Relaxed structures from a DFT study of Re on Pb's site in PbS (Fm-3m)

They can include metastable forms and reference structures, such as a clean host or a free molecule. Learned potentials proposed many of the starting structures, and made any amorphous part.

A periodic cell (Pb26ReS27, charge +3, atomic moments summing to 1.8 μB), relaxed in r2SCAN+rVV10 with forces of up to 0.14 eV/Å left:
54
Lattice="8.9129 0 -8.9129 0 8.9129 -8.9129 8.9129 8.9129 0" pbc="T T T"
S 8.893 8.908 -15.371
S 11.893 11.856 -14.856
Pb 11.892 14.817 -14.854
S 14.875 14.887 -14.897
Pb 14.846 11.924 -14.845
Pb 8.921 2.981 -11.866
S 8.9 5.982 -11.87
S 5.943 8.907 -11.894
Pb 8.938 8.919 -11.9
S 11.896 8.911 -11.899
S 8.908 11.841 -11.856
S 14.86 11.837 -11.885
Pb 11.901 11.922 -11.901
Pb 14.854 14.817 -11.895
Pb 8.918 14.856 -11.862
S 11.849 14.887 -11.869
S 8.917 2.468 -8.918
Pb 5.968 2.978 -8.91
Pb 11.863 2.973 -8.921
Pb 8.922 5.942 -8.91
S 5.964 5.978 -8.934
S 11.853 5.978 -8.916
S 2.464 8.91 -8.938
Pb 5.932 8.92 -8.893
S 8.916 8.916 -8.917
Pb 11.902 8.913 -8.937
S 15.366 8.912 -8.902
S 5.973 11.842 -8.926
S 11.862 11.843 -8.904
Pb 8.913 11.901 -8.915
Pb 5.971 14.855 -8.913
Pb 11.869 14.851 -8.914
S 8.911 15.353 -8.924
S 5.975 2.936 -5.967
Pb 8.909 2.976 -5.972
S 2.968 5.983 -5.953
S 8.919 5.981 -5.983
Pb 2.954 8.904 -5.968
S 8.932 11.838 -5.97
Pb 8.917 14.847 -5.965
Pb 2.984 3.015 -5.934
Pb 5.931 5.903 -5.926
S 5.932 8.912 -5.938
Pb 8.896 8.914 -5.932
S 11.886 8.921 -5.945
Pb 14.84 8.915 -5.931
Pb 2.992 0.004 -2.989
Pb 5.939 3.016 -2.98
Pb 2.993 5.905 -2.989
S 5.934 5.966 -2.984
Pb 5.963 8.917 -2.953
S 2.951 2.937 -2.945
S 8.935 8.914 -2.469
Re 8.914 8.91 -0.007

A periodic cell (Pb26ReS27, charge +1), relaxed in r2SCAN+rVV10 with forces of up to 0.15 eV/Å left:
54
Lattice="8.9129 0 -8.9129 0 8.9129 -8.9129 8.9129 8.9129 0" pbc="T T T"
S 8.973 8.959 -15.289
S 11.951 11.892 -14.807
S 14.93 14.887 -14.847
Pb 8.883 8.852 -11.973
Pb 11.845 11.875 -11.923
Pb 14.807 14.799 -11.945
S 8.939 6.003 -11.833
S 6.018 8.907 -11.824
S 11.946 8.929 -11.822
S 8.963 11.911 -11.812
S 14.925 11.871 -11.832
S 11.908 14.89 -11.828
Pb 11.792 2.93 -8.958
Pb 8.859 5.831 -8.981
Pb 5.871 8.855 -8.957
Pb 11.816 8.855 -8.985
Pb 8.853 11.716 -8.991
Pb 14.836 11.834 -8.968
Pb 11.795 14.829 -8.964
S 8.965 2.529 -8.873
S 6.019 5.999 -8.904
S 11.913 6.01 -8.874
S 8.906 8.845 -8.938
Re 0.021 8.909 -8.912
S 2.555 8.965 -8.875
S 15.425 8.955 -8.866
S 6.025 11.905 -8.882
S 11.912 11.905 -8.86
S 8.966 15.38 -8.887
Pb 8.881 2.923 -6.051
Pb 8.876 14.827 -6.052
Pb 5.897 5.896 -5.979
Pb 11.86 5.92 -5.979
Pb 8.857 8.847 -6.027
Pb 2.906 8.902 -6.02
Pb 14.838 8.885 -5.992
Pb 5.917 11.873 -5.994
Pb 11.842 11.864 -5.999
S 6.023 2.969 -5.92
S 3.026 5.984 -5.907
S 8.974 6.001 -5.939
S 6.027 8.926 -5.898
S 11.961 8.948 -5.891
S 8.985 11.897 -5.923
Pb 5.894 2.966 -3.032
Pb 2.947 5.899 -3.032
Pb 8.876 5.918 -2.991
Pb 5.917 8.88 -3.009
Pb 11.847 8.886 -3.003
Pb 8.872 11.828 -3.004
S 3.011 2.974 -2.908
S 5.98 5.948 -2.948
S 8.977 8.957 -2.423
Pb 5.935 5.919 -0.051

A periodic cell (Pb26ReS27, charge +1, atomic moments summing to 2.1 μB), relaxed in r2SCAN+rVV10:
54
Lattice="8.9129 0 -8.9129 0 8.9129 -8.9129 8.9129 8.9129 0" pbc="T T T"
Pb 11.901 11.892 -17.795
S 8.881 8.879 -15.387
Pb 5.993 8.929 -14.852
S 11.866 11.879 -14.88
S 14.84 14.849 -14.928
Pb 8.953 11.889 -14.848
Pb 14.884 11.915 -14.82
Pb 11.939 14.857 -14.807
S 8.854 5.92 -11.917
Pb 5.977 5.962 -11.854
S 5.887 8.891 -11.943
S 11.817 8.901 -11.918
S 8.863 11.834 -11.909
S 14.812 11.845 -11.932
Pb 5.966 11.895 -11.871
Pb 11.927 11.918 -11.864
S 11.814 14.849 -11.906
Pb 8.949 2.981 -11.821
Pb 2.985 8.928 -11.842
Pb 8.968 8.95 -11.83
Pb 8.95 14.883 -11.814
S 5.919 5.92 -8.975
S 2.444 8.882 -8.951
S 15.283 8.873 -8.973
S 5.922 11.829 -8.967
S 8.878 15.345 -8.957
S 8.882 2.436 -8.949
Pb 6.011 2.981 -8.885
S 11.835 5.915 -8.938
Pb 2.989 5.977 -8.864
Pb 8.974 6.037 -8.858
Pb 6.004 8.946 -8.868
S 8.934 8.95 -8.899
Pb 11.939 8.946 -8.883
S 11.839 11.836 -8.919
Pb 8.963 11.947 -8.871
Pb 6.017 14.879 -8.887
S 5.94 2.94 -6.009
S 8.893 5.91 -5.999
S 2.932 5.95 -5.986
S 5.914 8.9 -6.013
S 11.832 8.927 -6
S 8.915 11.835 -5.989
Pb 3.03 3.011 -5.894
Pb 5.988 5.939 -5.913
Pb 0.058 5.978 -5.933
Pb 3.008 8.921 -5.913
Pb 8.952 8.947 -5.894
S 2.909 2.94 -2.981
S 5.895 5.928 -3.026
Pb 3.01 5.941 -2.933
Pb 5.982 8.919 -2.939
S 8.858 8.874 -2.55
Re 8.892 8.908 -0.026

A periodic cell (Pb26ReS27, charge -1), relaxed in r2SCAN+rVV10 with forces of up to 0.18 eV/Å left:
54
Lattice="8.9129 0 -8.9129 0 8.9129 -8.9129 8.9129 8.9129 0" pbc="T T T"
S 8.799 8.899 -15.437
S 11.831 11.869 -14.913
S 14.803 14.862 -14.93
Pb 5.977 8.921 -14.84
Pb 8.976 11.849 -14.809
Pb 14.911 11.907 -14.811
Pb 11.942 14.829 -14.81
S 5.869 8.913 -11.96
S 11.806 8.908 -11.979
S 14.793 11.872 -11.955
S 8.84 5.964 -11.918
Pb 2.998 8.923 -11.86
S 8.844 11.857 -11.9
S 11.814 14.864 -11.945
Pb 8.971 2.961 -11.76
Pb 5.999 5.967 -11.842
Pb 9.01 8.917 -11.789
Pb 14.949 8.927 -11.798
Pb 5.991 11.882 -11.838
Pb 11.938 11.912 -11.837
Pb 8.969 14.875 -11.753
S 8.855 2.487 -8.971
S 5.93 5.96 -8.991
S 11.832 5.962 -8.972
S 2.392 8.927 -9.036
S 15.265 8.906 -9.003
S 5.923 11.848 -8.986
S 11.824 11.888 -8.967
S 8.857 15.338 -8.98
Pb 6.07 2.963 -8.866
Pb 3.022 5.978 -8.854
Re 0.028 8.915 -8.89
S 8.938 8.912 -8.898
Pb 11.987 8.914 -8.898
Pb 3.021 11.861 -8.858
Pb 6.075 14.873 -8.864
Pb 8.998 5.997 -8.827
Pb 6.049 8.915 -8.824
Pb 9.002 11.85 -8.836
S 5.892 2.942 -6.016
S 2.914 5.947 -6.006
S 8.863 5.923 -6.007
S 5.854 8.905 -6.022
S 11.786 8.912 -6.044
S 8.864 11.853 -5.997
Pb 3.023 3.003 -5.898
Pb 6 5.923 -5.893
Pb 0.07 5.97 -5.906
Pb 3.03 8.913 -5.892
Pb 8.939 8.915 -5.843
S 2.903 2.947 -3.028
S 5.871 5.948 -3.044
Pb 3.021 5.929 -2.923
S 8.827 8.907 -2.566

A periodic cell (Pb26ReS27, charge -1, atomic moments summing to 2.2 μB), relaxed in r2SCAN+rVV10 with forces of up to 0.14 eV/Å left:
54
Lattice="8.9129 0 -8.9129 0 8.9129 -8.9129 8.9129 8.9129 0" pbc="T T T"
Pb 11.876 11.901 -17.785
S 8.888 8.913 -15.383
Pb 6.011 8.919 -14.863
Pb 8.96 11.897 -14.87
S 11.873 11.875 -14.871
S 14.847 14.862 -14.916
Pb 11.941 14.853 -14.806
Pb 5.971 5.954 -11.865
S 8.849 5.965 -11.934
S 5.899 8.908 -11.935
S 11.832 8.909 -11.922
Pb 5.968 11.885 -11.868
S 8.852 11.858 -11.929
S 14.802 11.869 -11.944
S 11.83 14.863 -11.901
Pb 8.948 2.992 -11.809
Pb 2.971 8.92 -11.821
Pb 8.969 8.922 -11.846
Pb 11.915 11.91 -11.835
Pb 8.95 14.839 -11.807
S 8.872 2.462 -8.956
S 5.907 5.964 -8.983
S 15.271 8.906 -8.98
S 5.903 11.85 -8.979
S 8.867 15.359 -8.968
Pb 6.021 2.993 -8.887
Pb 2.973 5.93 -8.862
Pb 8.957 5.923 -8.877
S 11.859 5.962 -8.919
S 2.447 8.918 -8.944
Pb 5.99 8.918 -8.867
S 8.926 8.913 -8.908
Pb 11.911 8.912 -8.875
Pb 8.958 11.904 -8.876
S 11.856 11.875 -8.912
Pb 6.025 14.837 -8.887
S 5.935 2.956 -6.002
Pb 0.057 5.932 -5.953
S 2.958 5.944 -5.961
S 8.917 5.952 -5.975
S 5.909 8.909 -6
S 11.835 8.912 -5.993
S 8.92 11.872 -5.972
Pb 3.026 2.976 -5.893
Pb 6 5.922 -5.914
Pb 3.02 8.913 -5.901
Pb 8.954 8.913 -5.923
Pb 5.997 11.908 -5.916
S 2.92 2.957 -2.985
S 5.885 5.946 -3.035
Pb 3.006 5.923 -2.921
Pb 5.981 8.919 -2.941
S 8.851 8.908 -2.561
Re 8.887 8.91 -0.032

A periodic cell (Pb26ReS27, charge +5), relaxed in r2SCAN+rVV10:
54
Lattice="8.9129 0 -8.9129 0 8.9129 -8.9129 8.9129 8.9129 0" pbc="T T T"
S 8.89 8.909 -15.4
S 11.883 11.87 -14.862
S 14.895 14.873 -14.905
Pb 8.913 5.961 -14.831
Pb 8.907 11.856 -14.841
Pb 14.831 11.921 -14.84
Pb 11.915 14.811 -14.828
S 8.893 5.933 -11.886
Pb 3.004 8.911 -11.915
S 5.948 8.906 -11.889
Pb 8.938 8.921 -11.881
S 11.899 8.914 -11.9
S 8.9 11.893 -11.88
Pb 11.903 11.923 -11.91
S 14.863 11.858 -11.882
Pb 14.832 14.814 -11.912
S 11.84 14.872 -11.852
S 8.914 2.369 -8.92
S 5.95 5.931 -8.94
S 11.878 5.93 -8.902
Pb 3.004 5.957 -8.919
Pb 8.923 5.977 -8.908
Pb 14.843 5.967 -8.907
S 2.432 8.909 -8.941
Pb 5.946 8.92 -8.894
S 8.915 8.915 -8.917
Pb 11.885 8.912 -8.94
S 15.399 8.918 -8.898
Pb 2.992 11.858 -8.922
S 5.955 11.893 -8.933
Pb 8.91 11.852 -8.924
S 11.879 11.893 -8.898
Pb 14.826 11.871 -8.917
S 8.916 15.451 -8.92
Re 8.914 17.821 -8.915
S 5.989 2.954 -5.986
S 8.931 5.929 -5.958
S 2.965 5.968 -5.957
Pb 2.967 8.914 -5.952
S 8.936 11.892 -5.957
Pb 5.916 0 -5.917
Pb 2.999 3.014 -5.923
Pb 5.927 5.906 -5.922
S 5.928 8.914 -5.939
Pb 8.891 8.91 -5.95
S 11.884 8.919 -5.949
Pb 5.92 3.013 -3.001
Pb 2.999 5.908 -2.991
S 5.947 5.956 -2.975
Pb 8.928 5.971 -2.989
Pb 5.949 8.918 -2.968
Pb 8.917 11.866 -3.005
S 2.933 2.952 -2.933
S 8.941 8.917 -2.437

A periodic cell (Pb26ReS27, charge +2, atomic moments summing to 2.6 μB), relaxed in r2SCAN+rVV10 with forces of up to 0.14 eV/Å left:
54
Lattice="8.9129 0 -8.9129 0 8.9129 -8.9129 8.9129 8.9129 0" pbc="T T T"
S 8.92 8.909 -15.331
S 11.893 11.872 -14.857
Pb 14.851 11.902 -14.851
S 14.885 14.87 -14.903
Pb 11.901 14.843 -14.845
Pb 8.914 2.969 -11.869
S 8.893 5.971 -11.867
S 5.954 8.906 -11.879
Pb 8.931 8.917 -11.907
S 8.898 11.845 -11.853
Pb 11.894 11.899 -11.895
S 14.854 11.859 -11.894
Pb 14.853 14.842 -11.892
Pb 8.917 14.867 -11.859
S 11.843 14.87 -11.86
S 11.836 8.91 -11.847
S 8.917 2.471 -8.916
Pb 5.963 2.967 -8.921
Pb 11.867 2.964 -8.916
Pb 2.963 5.948 -8.908
S 5.966 5.97 -8.938
Pb 8.925 5.976 -8.908
S 11.845 5.974 -8.907
S 2.503 8.91 -8.912
Pb 5.928 8.919 -8.909
S 8.916 8.916 -8.916
Pb 11.909 8.915 -8.928
S 15.324 8.911 -8.924
S 5.979 11.847 -8.933
S 11.857 11.849 -8.9
Pb 8.914 11.864 -8.917
Pb 5.971 14.866 -8.918
S 8.909 15.351 -8.924
S 5.98 2.952 -5.982
Pb 8.919 2.962 -5.968
Pb 0.014 5.948 -5.956
S 2.973 5.963 -5.951
S 8.924 5.973 -5.989
S 5.989 8.911 -5.994
S 11.874 8.918 -5.966
S 8.933 11.848 -5.975
Pb 5.937 0.003 -5.936
Pb 2.985 2.989 -5.933
Pb 5.944 5.926 -5.932
Pb 2.975 8.913 -5.941
Pb 8.909 8.915 -5.922
Pb 2.987 0.004 -2.985
Pb 5.933 2.987 -2.984
Pb 2.986 5.929 -2.977
S 5.933 5.952 -2.988
Pb 5.939 8.914 -2.974
S 2.938 2.955 -2.941
S 8.904 8.912 -2.511
Re 8.914 8.912 -0.007

A periodic cell (Pb26ReS27, charge +4, atomic moments summing to 1 μB), relaxed in r2SCAN+rVV10 with forces of up to 0.14 eV/Å left:
54
Lattice="8.9129 0 -8.9129 0 8.9129 -8.9129 8.9129 8.9129 0" pbc="T T T"
Pb 14.87 14.874 -17.817
S 8.891 8.908 -15.385
Pb 8.915 5.952 -14.856
S 11.896 11.866 -14.854
S 14.892 14.877 -14.906
Pb 14.841 11.919 -14.842
Pb 11.904 14.817 -14.842
S 8.888 5.956 -11.873
S 5.944 8.906 -11.892
Pb 8.937 8.918 -11.907
S 11.9 8.912 -11.9
S 8.897 11.867 -11.862
Pb 11.899 11.918 -11.905
S 14.854 11.853 -11.89
Pb 14.847 14.816 -11.899
Pb 8.926 14.874 -11.874
S 11.84 14.877 -11.855
S 8.915 2.426 -8.919
Pb 5.948 2.963 -8.911
Pb 8.924 5.938 -8.909
Pb 2.977 5.954 -8.918
S 5.96 5.951 -8.943
S 11.859 5.952 -8.905
S 2.447 8.909 -8.939
Pb 5.929 8.918 -8.896
S 8.916 8.915 -8.917
Pb 11.905 8.913 -8.938
S 15.382 8.914 -8.899
S 5.967 11.871 -8.934
Pb 8.912 11.893 -8.92
S 11.867 11.871 -8.895
S 8.914 15.396 -8.92
S 5.987 2.948 -5.984
Pb 8.906 2.954 -5.958
S 8.93 5.955 -5.977
Pb 2.96 8.912 -5.96
S 8.939 11.867 -5.967
Pb 5.923 0.002 -5.924
Pb 2.988 3.013 -5.929
Pb 5.932 5.909 -5.925
S 2.973 5.97 -5.949
S 5.928 8.913 -5.938
Pb 8.899 8.915 -5.927
S 11.884 8.918 -5.947
Pb 2.997 0.003 -2.997
Pb 0.009 2.963 -2.973
Pb 5.929 3.012 -2.991
Pb 2.992 5.908 -2.988
S 5.931 5.959 -2.987
Pb 5.958 8.915 -2.962
S 2.936 2.949 -2.933
S 8.937 8.915 -2.453
Pb 2.963 2.955 -0.015
Re 8.914 8.911 -0.007

A periodic cell (Pb63ReS64, charge +3, atomic moments summing to 1.8 μB), relaxed in r2SCAN+rVV10:
128
Lattice="-11.8838 0 11.8838 0 11.8838 11.8838 -11.8838 11.8838 0" pbc="T T T"
Re 0.001 0.001 0.001
Pb -2.958 2.957 0.008
Pb -5.94 5.943 0.001
S -11.884 11.884 2.461
Pb -5.934 2.979 2.984
S -2.958 2.967 2.957
S -5.942 5.941 2.968
Pb -2.98 5.941 2.984
Pb -8.899 5.954 2.987
Pb -11.887 8.929 2.963
S -8.916 8.923 2.966
Pb -5.947 8.906 2.984
Pb -14.836 11.885 2.957
Pb -8.928 11.883 2.958
Pb -11.888 14.839 2.962
Pb -5.941 0.001 5.943
Pb -8.9 2.98 5.949
S -5.941 2.968 5.943
Pb -2.983 2.982 5.935
Pb -11.883 5.943 5.943
S -8.916 5.941 5.942
Pb -5.941 5.944 5.944
S -2.965 5.942 5.945
Pb 0.001 5.943 5.943
S -11.879 8.932 5.91
Pb -8.901 8.906 5.938
S -5.94 8.918 5.944
Pb -2.979 8.908 5.948
S -14.831 11.885 5.922
S -8.927 11.884 5.923
Pb -5.941 11.885 5.943
S -11.88 14.837 5.91
Pb -11.876 11.884 6.04
Pb -8.93 0.002 8.929
Pb -11.877 2.956 8.923
S -8.926 2.968 8.927
Pb -5.95 2.982 8.9
S -11.881 5.917 8.929
Pb -8.901 5.941 8.902
S -5.939 5.942 8.919
Pb -2.983 5.957 8.899
S -14.849 8.917 8.921
Pb -11.885 8.879 8.873
S -8.925 8.921 8.93
Pb -5.935 8.908 8.903
S -2.965 8.928 8.921
S -17.843 11.885 8.937
Pb -14.901 11.886 8.866
S -11.884 11.885 8.881
Pb -8.881 11.886 8.882
S -5.923 11.886 8.93
S -8.926 14.85 8.929
S -14.85 14.856 8.919
Pb -11.885 14.896 8.869
S -11.88 17.853 8.93
S -11.882 2.446 11.885
Pb -8.924 2.956 11.879
S -14.838 5.912 11.887
S -8.927 5.912 11.883
Pb -5.941 5.943 11.885
Pb -11.883 6.03 11.884
Pb -20.807 8.929 11.88
S -17.862 8.932 11.889
Pb -14.894 8.878 11.883
S -11.883 8.879 11.885
Pb -8.866 8.873 11.889
S -5.904 8.933 11.882
Pb -2.957 8.93 11.889
S -21.315 11.885 11.885
Pb -17.73 11.884 11.892
S -14.888 11.885 11.883
Pb -11.883 11.886 11.885
S -8.877 11.884 11.886
Pb -6.035 11.886 11.878
S -2.451 11.884 11.884
S -17.862 14.836 11.888
S -5.903 14.838 11.881
Pb -14.899 14.897 11.882
S -11.883 14.891 11.884
Pb -8.87 14.893 11.886
Pb -11.882 17.741 11.886
S -14.838 17.858 11.888
S -8.927 17.858 11.884
S -11.884 21.322 11.883
S -11.885 5.917 14.84
S -14.839 8.92 14.841
S -17.843 11.884 14.84
S -5.923 11.884 14.833
S -20.801 14.841 14.849
S -14.84 14.849 14.84
S -8.916 14.852 14.849
S -11.884 17.852 14.841
S -14.839 20.802 14.843
Pb -11.879 8.873 14.901
S -8.916 8.914 14.85
Pb -14.885 11.885 14.888
S -11.882 11.884 14.888
Pb -8.864 11.882 14.904
Pb -17.83 14.861 14.867
Pb -11.882 14.892 14.897
Pb -20.782 17.814 14.871
S -17.826 17.827 14.852
Pb -14.864 17.827 14.869
Pb -17.817 20.788 14.871
Pb -11.89 11.886 17.73
S -14.838 11.886 17.846
S -8.935 11.885 17.847
Pb -20.786 14.862 17.823
S -17.825 14.851 17.827
Pb -14.864 14.864 17.831
S -20.8 17.827 17.826
Pb -17.824 17.825 17.828
S -14.849 17.828 17.829
Pb -20.782 20.787 17.834
S -17.824 20.802 17.828
Pb -14.865 20.789 17.822
S -11.885 8.933 17.859
S -11.886 14.838 17.86
Pb -11.879 8.931 20.808
Pb -14.837 11.885 20.812
S -14.849 14.846 20.804
Pb -17.819 14.863 20.786
Pb -20.785 17.828 20.786
S -17.823 17.828 20.803
Pb -14.867 17.816 20.783
S -20.808 20.803 20.814
Pb -17.831 20.79 20.786
S -11.882 11.885 21.307

A periodic cell (Pb63ReS64, charge +4, atomic moments summing to 0.9 μB), relaxed in r2SCAN+rVV10:
128
Lattice="-11.8838 0 11.8838 0 11.8838 11.8838 -11.8838 11.8838 0" pbc="T T T"
Pb -5.94 5.942 0.002
Re -11.882 11.884 0.002
S -11.882 11.885 2.438
Pb -5.936 2.98 2.99
S -2.965 2.966 2.967
S -5.938 5.941 2.97
Pb -2.988 5.938 2.993
Pb -8.892 5.951 2.993
Pb -11.887 8.92 2.975
S -8.927 8.919 2.956
Pb -5.942 8.905 2.99
Pb -14.852 11.884 2.972
Pb -8.916 11.884 2.968
Pb -11.885 14.847 2.973
Pb -8.895 2.98 5.947
S -5.941 2.968 5.943
Pb -2.988 2.981 5.938
Pb -11.882 5.942 5.944
S -8.914 5.941 5.946
Pb -5.94 5.943 5.944
S -2.964 5.942 5.943
S -11.877 8.93 5.885
Pb -8.895 8.905 5.943
S -5.939 8.916 5.945
Pb -2.984 8.906 5.946
Pb -17.824 11.884 5.944
S -14.829 11.884 5.922
S -8.927 11.884 5.924
Pb -5.94 11.884 5.944
S -11.878 14.835 5.885
Pb -11.882 17.826 5.944
Pb -11.874 11.882 6.046
Pb -11.877 2.964 8.913
S -8.918 2.965 8.919
Pb -5.946 2.981 8.895
S -11.885 5.897 8.928
Pb -8.892 5.939 8.896
S -5.941 5.942 8.92
Pb -2.988 5.952 8.895
S -14.833 8.919 8.934
Pb -11.885 8.88 8.878
S -8.921 8.919 8.927
Pb -5.939 8.905 8.9
S -2.952 8.923 8.931
Pb -20.796 11.884 8.915
S -17.846 11.884 8.938
Pb -14.902 11.886 8.866
S -11.885 11.884 8.883
Pb -8.878 11.884 8.882
S -5.921 11.884 8.93
Pb -2.965 11.883 8.919
S -8.924 14.848 8.927
S -14.837 14.853 8.932
Pb -11.887 14.895 8.871
S -11.884 17.869 8.93
S -11.882 2.403 11.886
S -14.839 5.898 11.883
S -8.925 5.9 11.888
Pb -11.883 6.031 11.885
Pb -20.792 8.92 11.883
S -17.881 8.93 11.891
Pb -14.891 8.879 11.883
S -11.881 8.876 11.886
Pb -8.866 8.873 11.891
S -5.882 8.933 11.883
Pb -2.971 8.92 11.888
S -21.329 11.885 11.885
Pb -17.723 11.882 11.893
S -14.884 11.884 11.883
Pb -11.882 11.884 11.886
S -8.879 11.883 11.889
Pb -6.041 11.886 11.878
S -2.435 11.882 11.886
Pb -20.793 14.848 11.883
S -17.882 14.836 11.889
S -5.883 14.838 11.881
Pb -2.972 14.848 11.889
Pb -14.898 14.895 11.881
S -11.883 14.892 11.885
Pb -8.873 14.889 11.888
Pb -11.881 17.738 11.887
Pb -17.824 17.826 11.886
S -14.838 17.868 11.885
S -8.925 17.869 11.889
S -11.883 21.364 11.884
S -11.88 5.899 14.842
S -14.84 8.919 14.845
S -8.928 8.915 14.839
S -17.844 11.884 14.841
S -5.919 11.884 14.833
S -20.813 14.845 14.841
S -14.842 14.849 14.845
S -8.931 14.85 14.838
S -11.879 17.87 14.844
Pb -11.877 8.874 14.901
Pb -14.886 11.884 14.889
S -11.879 11.884 14.889
Pb -8.862 11.882 14.905
Pb -17.825 14.863 14.872
Pb -11.88 14.889 14.894
Pb -20.775 17.817 14.877
S -17.822 17.826 14.853
Pb -14.872 17.829 14.877
Pb -17.819 20.787 14.877
S -14.845 20.803 14.853
Pb -11.889 11.886 17.726
S -14.837 11.885 17.847
S -8.935 11.884 17.849
Pb -20.78 14.863 17.827
S -17.824 14.852 17.827
Pb -14.869 14.864 17.828
S -20.799 17.826 17.829
Pb -17.823 17.825 17.828
S -14.849 17.827 17.827
Pb -20.776 20.787 17.833
S -17.823 20.801 17.829
Pb -14.869 20.788 17.826
S -11.886 8.933 17.887
S -11.887 14.838 17.887
Pb -11.88 8.921 20.799
S -14.836 14.848 20.815
Pb -17.823 14.863 20.782
Pb -20.775 17.83 20.78
S -17.825 17.826 20.803
Pb -14.872 17.818 20.779
S -20.799 20.802 20.806
Pb -17.827 20.788 20.782
S -11.882 11.882 21.333

A periodic cell (Pb63ReS64, charge +2, atomic moments summing to 2.6 μB), relaxed in r2SCAN+rVV10:
128
Lattice="-11.8838 0 11.8838 0 11.8838 11.8838 -11.8838 11.8838 0" pbc="T T T"
Pb -8.932 8.936 0.004
S -11.882 11.886 2.477
Pb -14.828 11.885 2.948
Pb -5.935 2.982 2.98
S -2.96 2.966 2.964
Pb -8.9 5.947 2.983
S -5.937 5.944 2.966
Pb -2.976 5.942 2.981
Pb -11.879 8.936 2.95
S -8.916 8.921 2.966
Pb -5.942 8.909 2.983
Pb -5.939 0.002 5.942
Pb -8.902 2.983 5.947
S -5.939 2.965 5.943
Pb -2.977 2.982 5.938
Pb -11.88 5.944 5.943
S -8.916 5.944 5.945
Pb -5.939 5.945 5.944
S -2.96 5.944 5.942
S -11.881 8.928 5.926
Pb -8.9 8.908 5.941
S -5.938 8.921 5.944
Pb -2.977 8.908 5.947
S -14.842 11.886 5.924
S -8.927 11.886 5.926
S -11.882 14.844 5.926
Pb -11.881 11.886 6.041
Pb -8.936 0.002 8.938
Pb -11.884 2.951 8.937
S -8.918 2.966 8.922
Pb -5.944 2.983 8.905
S -11.882 5.925 8.932
Pb -8.901 5.942 8.906
S -5.94 5.944 8.921
Pb -2.979 5.949 8.905
S -14.85 8.919 8.916
Pb -11.882 8.882 8.884
S -8.914 8.918 8.918
Pb -5.936 8.908 8.905
S -2.961 8.922 8.922
Pb 0.001 8.939 8.938
S -17.843 11.886 8.924
Pb -14.887 11.887 8.878
S -11.881 11.885 8.877
Pb -8.877 11.885 8.88
S -5.924 11.887 8.93
S -14.85 14.855 8.915
Pb -11.884 14.89 8.883
S -8.914 14.854 8.918
S -11.882 17.846 8.931
Re -11.881 0.002 11.885
S -11.882 2.478 11.885
Pb -14.83 2.952 11.881
Pb -17.822 5.944 11.885
S -14.835 5.925 11.885
S -8.927 5.924 11.886
Pb -5.939 5.944 11.885
Pb -11.881 6.042 11.886
S -17.841 8.928 11.885
Pb -14.883 8.881 11.884
S -11.882 8.876 11.885
Pb -8.879 8.881 11.886
S -5.922 8.928 11.886
S -21.289 11.885 11.885
Pb -17.726 11.886 11.886
S -14.889 11.885 11.886
Pb -11.881 11.887 11.885
S -8.874 11.886 11.884
Pb -6.037 11.886 11.885
S -2.475 11.886 11.884
Pb -20.818 14.834 11.887
S -17.841 14.844 11.884
S -5.923 14.844 11.885
Pb -14.883 14.891 11.882
S -11.881 14.896 11.885
Pb -8.88 14.89 11.887
Pb -11.882 17.73 11.886
S -14.835 17.847 11.884
S -8.927 17.846 11.886
Pb -14.827 20.822 11.884
S -11.881 21.293 11.885
S -11.88 5.925 14.839
Pb -20.816 11.886 14.834
S -17.84 11.885 14.839
S -5.921 11.886 14.845
Pb -23.762 14.834 14.832
S -20.801 14.85 14.849
S -17.821 17.828 14.85
S -11.88 17.846 14.839
S -14.843 20.806 14.848
S -14.847 8.918 14.853
Pb -11.879 8.88 14.888
S -8.911 8.917 14.855
Pb -14.887 11.885 14.89
S -11.883 11.886 14.892
Pb -8.874 11.886 14.891
Pb -17.828 14.863 14.865
S -14.848 14.854 14.852
Pb -11.879 14.891 14.886
S -8.912 14.854 14.854
Pb -20.784 17.822 14.866
Pb -14.859 17.831 14.864
Pb -17.817 20.789 14.864
Pb -11.881 11.886 17.731
S -11.88 8.928 17.844
Pb -17.823 11.886 17.826
S -14.836 11.886 17.843
S -8.92 11.885 17.845
S -11.881 14.843 17.844
Pb -20.785 14.863 17.822
S -17.823 14.852 17.826
Pb -14.862 14.864 17.83
Pb -23.764 17.828 17.827
S -20.8 17.828 17.829
Pb -17.822 17.827 17.828
S -14.845 17.828 17.826
Pb -20.785 20.789 17.833
S -17.822 20.807 17.827
Pb -14.86 20.79 17.822
Pb -14.831 11.887 20.819
Pb -17.82 14.864 20.787
S -14.846 14.851 20.804
Pb -20.785 17.831 20.79
S -17.824 17.828 20.805
Pb -14.862 17.824 20.789
S -20.802 20.806 20.807
Pb -17.828 20.789 20.789
S -11.882 11.885 21.292
